Simulation summary

r²SCAN predicts that NiSi3P4 (I-42m, #121) has a volume of 17.3 Å³/atom. In experiments on NiSi3P4 (I-42m), the volume is 17.22 Å³/atom (diffraction). r²SCAN predicts that a randomly substituted solid solution of Ti0.5Ta0.5C (Fm-3m, #225) has a volume of 10.7 Å³/atom. r2SCAN+U gives a randomly substituted solid solution of SrMo0.5Co0.5O3 (Pm-3m, #221) a volume of 12.4 Å³/atom. r²SCAN gives EuRh3B (Pm-3m, #221) a volume of 15.0 Å³/atom. Experimentally, it has a volume of 14.69 Å³/atom (diffraction). r²SCAN gives TeOF2 (P21, #4) a volume of 15.3 Å³/atom. In the lab, it shows a volume of 15.07 Å³/atom (diffraction). r2SCAN+U predicts that CuNi2(PO4)2 (P21/c, #14) has a volume of 10.9 Å³/atom. r2SCAN+rVV10 predicts that C18H10FeN6Pd (Pnnm, #58) has a volume of 11.8 Å³/atom. r2SCAN+rVV10 predicts that SrSn2P2 (P-3m1) has a volume of 27.2 Å³/atom. r²SCAN predicts that a randomly substituted solid solution of Zr5Ag0.214Al0.786Sb3 (P63/mcm, #193) has a volume of 21.3 Å³/atom. r2SCAN+rVV10 predicts that a random alloy of AgIn0.65Ga0.35Te2 (I-42d) has a volume of 32.3 Å³/atom. r²SCAN gives CaYAu2Ga4 (Amm2, #38) a volume of 19.2 Å³/atom. r2SCAN+rVV10 predicts that CrSnSe4 (C2/m) has a volume of 23.4 Å³/atom.